SrCoHgGa2 [P4/mmm, tetragonal] by PBEsol -> cell volume per atom 20.9 Å³/atom
C13H10N4O5 [C2, monoclinic] by r2SCAN+D3(BJ) -> cell volume per atom 9.5 Å³/atom; vs experiment: volume 9.89 Å³/atom (120 K, diffraction)
C10H4Br4N2 [Cc, monoclinic], at 4 GPa by HISS -> calculated lowest direct band-gap energy E_dir 4.311 eV, orientationally averaged effective hole mass (harmonic average) 2.551 m0
Ru3Ag2Co2 [C2/m, monoclinic] by MACE-MPA-0 (machine-learned potential) -> cell volume per atom 14.3 Å³/atom
Zr5Bi [Cmmm, orthorhombic] by HSE06 -> calculated bandgap 0.00 eV
PSeF3 [Pmn21, orthorhombic], at 8 GPa by r2SCAN+D3(BJ) -> calculated bandgap 3.96 eV
fluorite-type lead dioxide, at 1.5 GPa by PBEsol -> cell volume per atom 12.5 Å³/atom; vs experiment: PbO2 (P42/mnm) at ambient pressure: volume 13.88 Å³/atom (diffraction)
MgMn3Se2Te2 [P3m1, trigonal] by PBEsol -> net magnetic moment μ 1.87 μ_B/atom